Computed values

## MnFeCo2 [P4/mmm]
r²SCAN results
magnetic moment: 2.27 μB per atom

## Li2FeW3O12 [P-1, No. 2]
r2SCAN+U results
density: 6.96 g/cm³
energy above competing phases: 70 meV/atom

## V7Mn6Fe2(112) [I4/mmm, No. 139]
r²SCAN results
surface energy: 2.43 J/m²

## PbLu5Y6O18 [Pm, No. 6]
r²SCAN results
bulk modulus: 139 GPa

## Cs2AgAlF6 [Fm-3m]
r2SCAN+rVV10 results
density: 5.32 g/cm³
energy above competing phases: -25 meV/atom
cohesive energy: 4.47 eV/atom

## Ca8Cd7As6Se6 [Pm]
r2SCAN+rVV10 results
bulk modulus: 54 GPa

## Bi2B3Br3(112) [P1, No. 1]
r2SCAN+rVV10 results
surface energy: 0.15 J/m²

## KIrPtSiAs [Imm2, No. 44]
r²SCAN results
formation energy: -0.54 eV per atom

## Sc3Ti3C4 [Cm, No. 8]
r²SCAN results
shear modulus: 106 GPa
Young's modulus: 255 GPa

## GdHf16Ta(CN2)9N18 [P3m1, No. 156]
r2SCANh results
remark: the magnetic order is undecided
magnetic moment: 0.11 μB per atom

## LiTh2N3 [Immm, No. 71]
GGA-PBEsol results
magnetic moment: 0.00 μB per atom

## Cs2CdSiO4 [I-4, No. 82]
HSE results
computed band gap: 4.56 eV

## LaYO2 [Pnma, No. 62]
GGA-PBEsol results
shear modulus: 25 GPa
Young's modulus: 70 GPa

## Rh2TiGe [I4/mmm, No. 139]
r²SCAN results
bulk modulus: 222 GPa

## HgCd3Zn2Te2Se4 [Pm]
r2SCAN+rVV10 results
volume: 28.3 Å³ per atom

## CuMg2O3 [P4/nmm, No. 129]
r2SCAN+U+rVV10 results
computed band gap: 1.10 eV

## zircon-type NbBO4
a learned potential, on slabs that it relaxed and DFT didn't results
mean surface energy of the equilibrium shape, from slabs that a learned potential relaxed and DFT didn't: 1.20 J/m²
share of the equilibrium shape on its main form of face, from slabs that a learned potential relaxed and DFT didn't: 66 %
flatness of the equilibrium shape, from slabs that a learned potential relaxed and DFT didn't: 1.45
elongation of the equilibrium shape, from slabs that a learned potential relaxed and DFT didn't: 1
sphericity of the equilibrium shape, from slabs that a learned potential relaxed and DFT didn't: 0.89

## Hf2TiAu2C2 [R-3m], (0001) surface
r²SCAN results
remark: on (0001), next to Au
barrier to splitting gaseous H2O in r2SCAN: 1.29 eV
barrier to splitting adsorbed H2O in r2SCAN: 1.56 eV
transition-state energy for splitting H2O in r2SCAN: 1.29 eV

## cubic CsSnCl3 [Pm-3m, No. 221]
r2SCAN+rVV10 results
volume: 33.6 Å³ per atom
measured: volume = 33.35 Å³/atom (diffraction)

## In2AlI5 [C2/m, No. 12]
r²SCAN results
magnetic moment: 0.00 μB per atom

## SrSnSe2(010) [P21/c, No. 14]
r2SCAN+rVV10 results
surface energy: 0.39 J/m²

## Hf15Ti47CuSi [Pm, No. 6]
r²SCAN results
volume: 18.3 Å³ per atom

## SrCa(O2)2 [P2/c, No. 13]
r²SCAN results
formation energy: -2.12 eV per atom

## LiCu5Mg3Zn4Al4Se16 [P1, No. 1]
r²SCAN results
density: 4.60 g/cm³
energy above competing phases: 36 meV/atom
cohesive energy: 3.51 eV/atom

## Fe4SiAs2(110) [I4/mcm, No. 140]
r²SCAN results
work function: 5.01 eV

## Li6TaSb17O48 [C2/m, No. 12]
HSE results
magnetic moment: 0.00 μB per atom

## PrAcAl2O6 [Fm-3m]
r²SCAN results
remark: 4f moments left out
magnetic moment: 0.00 μB per atom

## Ge2AsS2 [C2/m, No. 12]
vdW-DF-cx results
barrier to sliding: 24.63 meV/Å²
barrier to sliding, at the harder gap if there are two: 24.63 meV/Å²

## NiGa [Cmcm, No. 63]
r²SCAN results
density: 8.57 g/cm³
energy above competing phases: 158 meV/atom
cohesive energy: 3.99 eV/atom
states at Fermi level: 0.48 per eV per atom

## CaAs2O6 [C2/c, No. 15]
r²SCAN results
shear modulus: 23 GPa
Young's modulus: 59 GPa

## TaCoSi [F-43m, No. 216]
r2SCANh results
volume: 14.4 Å³ per atom

## Ta5S2 [I4/mmm, No. 139]
r²SCAN results
formation energy: -0.59 eV per atom